Calculated properties

## BaFeO6Pt (space group P-31c, no. 163), AFM, alternating (0001) planes
DFT-HSE06 results
largest local spin magnetic moment μ_spin: 2.814 μ_B

## HgPb3Te4 (space group P4/mmm, no. 123), under 2 GPa pressure
DFT-PBEsol results
remark: doubtful
index of refraction n for 589 nm light: 4.279
optical extinction coefficient at a wavelength of 589 nm: 4.857

## LaPtAuGa2 (space group P4/nmm)
DFT-PBEsol results
formation enthalpy: -0.87 eV atom⁻¹

## HgIn4Pd (space group P4/mmm, no. 123), constrained to the PdZnIn4 lattice
DFT-PBEsol results
density of states N(E) averaged over approximately EF ± 0.2 eV: 0.338 states/eV per atom
Voigt–Reuss–Hill shear modulus: 25.98 GPa
isotropic Young's modulus in the Voigt–Reuss–Hill (VRH) scheme: 71.28 GPa
elastic tensor component C11: 133.4 GPa
elastic tensor component C12: 73.07 GPa
elastic tensor component C13: 76.18 GPa

## Be2CdMgS4 (space group P3m1, no. 156)
DFT-HSE06 results
calculated Eg (direct): 3.252 eV
Voigt–Reuss–Hill shear modulus: 25.78 GPa
isotropic Young's modulus in the Voigt–Reuss–Hill (VRH) scheme: 69.00 GPa
elastic tensor component C11: 102.8 GPa
elastic tensor component C12: 46.64 GPa
elastic tensor component C13: 45.68 GPa

## Al8SeTe3 (space group Amm2, no. 38)
HISS results
calculated electronic band gap: 0.00 eV

## Fe2Mn5 (space group Immm)
MACE-MPA-0 (machine-learned potential) results
formation enthalpy: 0.01 eV atom⁻¹

## Ru3Si2Y (space group P6/mmm, no. 191), +2% equibiaxial strain in (10-10)
DFT-r2SCAN results
remark: doubtful
ΔE vs. the undeformed cell: 12.53 meV/atom

## Hg2MgPd5 (space group I4/mmm, no. 139)
DFT (LDA) results
density of states N(E) averaged over approximately EF ± 0.2 eV: 0.198 states/eV per atom

## CoPt2Cu3 (space group Pmmm)
DFT-PBEsol results
volume per atom: 12.6 Å³ per atom

## Cs4MgCdSn2 (space group C2/m)
DFT-r2SCAN results
formation enthalpy: -0.28 eV atom⁻¹

## GaIn5Se6 (space group Cm, no. 8), +2% equibiaxial strain in (001)
r2SCAN+D3(BJ) results
ΔE vs. the undeformed cell: 6.023 meV/atom
average in-plane stress (σxx + σyy)/2 (tensile > 0): 1.655 GPa

## B2InNSb2 (space group P3m1, no. 156), constrained to the GaB2NSb2 lattice
DFT-HSE06 results
calculated electronic band gap: 0.00 eV

## CO2 (space group Pnma, no. 62)
TPSSh results
calculated Eg (direct): 8.115 eV

## Hg3MgS4 (space group R3m, no. 160)
M06-SX results
calculated Eg (direct): 1.097 eV

## Li3TaO4 (space group I-43m)
GW (G₀W₀@r2SCAN) results
calculated electronic band gap: 6.98 eV
lab value: Li3TaO4 (alloy, Fm-3m): band gap = 4.65 eV

## Se2Si (space group P-3m1, no. 164), constrained to the SiS2 lattice
optB88-vdW results
Voigt–Reuss–Hill shear modulus: 45.76 GPa
isotropic Young's modulus in the Voigt–Reuss–Hill (VRH) scheme: 119.0 GPa
elastic tensor component C11: 251.3 GPa
elastic tensor component C12: 85.63 GPa
elastic tensor component C13: 43.56 GPa
elastic tensor component C33: 120.0 GPa

## Ni2CuSe6 (space group C2/m), -2% uniaxial strain along [010]
DFT-PBEsol results
density of states N(E) averaged over approximately EF ± 0.2 eV: 0.524 states/eV per atom
ΔE vs. the undeformed cell: 2.551 meV/atom
longitudinal stress in uniaxial tension (+) or compression (−): -2.425 GPa

## Pb3Zn2CdS3Se3 (space group Cm)
DFT-PBEsol results
formation enthalpy: -0.47 eV atom⁻¹

## Hf2SSe5Sn (space group P3m1, no. 156), under biaxial strain of +2% in the (0001) plane, other dimensions fixed
r2SCAN+rVV10 results
harmonic average of the effective mass of holes over crystal directions: 0.310 m_0

## Ru7Zr (space group Fm-3m, no. 225)
GFN1-xTB (tight binding) results
volume per atom: 15.9 Å³ per atom

## BiNbO6Pb2 (space group Amm2, no. 38)
DFT-r2SCAN results
CBM effective mass: 0.58 m_0

## SbBi3 (space group Im-3m)
DFT-HSE06 results
calculated electronic band gap: 0.00 eV

## AuSiY (space group P63/mmc, no. 194), constrained to the YCuSi lattice
rev-vdW-DF2 results
density of states N(E) averaged over approximately EF ± 0.2 eV: 0.378 states/eV per atom